{"compound": "ordered HgS0.5Se0.5", "space_group": "P-4m2", "system": "-0.5% uniaxial strain along [001]", "method": "DFT-PBEsol", "volume per atom [Å³ per atom]": 27}
{"compound": "Ag1 Cu2 Ni1", "space_group": "I-4m2", "method": "PET-MAD-S 1.6 (machine-learned potential)", "volume per atom [Å³ per atom]": 13}
{"compound": "MnFePdNi", "space_group": "Pmmm", "method": "DFT-PBE", "volume per atom [Å³ per atom]": 13}
{"compound": "C1 N2 Ta3", "space_group": "Pmm2", "system": "-2.4% uniaxial strain along [100]", "method": "SCAN", "volume per atom [Å³ per atom]": 11}
{"compound": "C2 Fe1 N2 O2", "space_group": "C2/m", "method": "rev-vdW-DF2", "volume per atom [Å³ per atom]": 12}
{"compound": "TaNbAsP", "space_group": "Imm2", "method": "optB86b-vdW", "volume per atom [Å³ per atom]": 17}
{"compound": "Co1 Ni2 Pd1 Si8", "space_group": "Cm", "system": "+0.8% biaxial strain in the (010) plane", "method": "DFT-PBEsol", "volume per atom [Å³ per atom]": 14}
{"compound": "SiSeH2", "space_group": "P4/mmm", "method": "DFT-PBEsol", "volume per atom [Å³ per atom]": 13}
{"compound": "Cd1 Cu1 Te3 Zn1", "space_group": "Imm2", "system": "-0.5% uniaxial strain along [010]", "method": "DFT-PBEsol", "volume per atom [Å³ per atom]": 28}
{"compound": "La1 N4 Sc3", "space_group": "Cmmm", "system": "P-1 order", "method": "PET-OMAD-S (machine-learned potential)", "volume per atom [Å³ per atom]": 13}
{"compound": "YFeSi", "space_group": "P4/nmm", "method": "PET-OMat-S (machine-learned potential)", "volume per atom [Å³ per atom]": 18}
{"compound": "Cd1 Co1 Cr1 Fe1", "space_group": "F-43m", "method": "PET-OMat-S (machine-learned potential)", "volume per atom [Å³ per atom]": 15}
{"compound": "Bi1 Hg1 I1 Zn1", "space_group": "P3m1", "method": "r²SCAN+D3(BJ)", "volume per atom [Å³ per atom]": 35}
{"compound": "Lu1 N2 Y1", "space_group": "P-6m2", "system": "at 5 GPa", "method": "MACE-MPA-0 (machine-learned potential)", "volume per atom [Å³ per atom]": 16}
{"compound": "ordered In0.75Ga0.25P", "space_group": "P3m1", "method": "PET-OMAD-S (machine-learned potential)", "volume per atom [Å³ per atom]": 24}
{"compound": "Cd2 S2 Se1 Zn1", "space_group": "P3m1", "method": "DFT-PBE", "volume per atom [Å³ per atom]": 25}
{"compound": "C54 TiSi2", "space_group": "Fddd", "system": "+1.5% biaxial strain in the (001) plane", "method": "WC", "volume per atom [Å³ per atom]": 14, "observed": "unstrained TiSi2 (Fddd): volume = 14.14 Å³/atom (diffraction)"}
{"compound": "Ga1 N2 Y1", "space_group": "P-4m2", "method": "DFT-PBE", "volume per atom [Å³ per atom]": 15}
{"compound": "Bi1 Cl1 Cu2", "space_group": "R3m", "method": "DFT-PBE", "volume per atom [Å³ per atom]": 23}
{"compound": "S", "space_group": "P3121", "system": "+2.25% biaxial strain in the (0001) plane", "method": "PET-OMAD-S+D3(BJ) (machine-learned potential)", "remark": "doubtful: it relaxed to a cell whose proportions differ from the given one's by over 8%", "volume per atom [Å³ per atom]": 21, "observed": "unstrained S (Fddd): volume = 25.76 Å³/atom (298 K, diffraction)"}
{"compound": "Ba1 Fe2 I2 P2", "space_group": "Immm", "system": "spins alternating (110) planes", "method": "DFT-PBEsol", "volume per atom [Å³ per atom]": 27}
{"compound": "Ba1 Mg1 Si1", "space_group": "P4/nmm", "method": "DFT-PBEsol", "volume per atom [Å³ per atom]": 27, "observed": "volume = 27.88 Å³/atom (diffraction)"}
{"compound": "VTiTaC3", "space_group": "I4mm", "system": "-0.8% biaxial strain in the (001) plane", "method": "PET-OMat-S (machine-learned potential)", "volume per atom [Å³ per atom]": 10}
{"compound": "Nb1 O8 Ti3", "space_group": "C2/m", "system": "-2.4% biaxial strain in the (100) plane", "method": "PET-MAD-S 1.6 (machine-learned potential)", "volume per atom [Å³ per atom]": 11}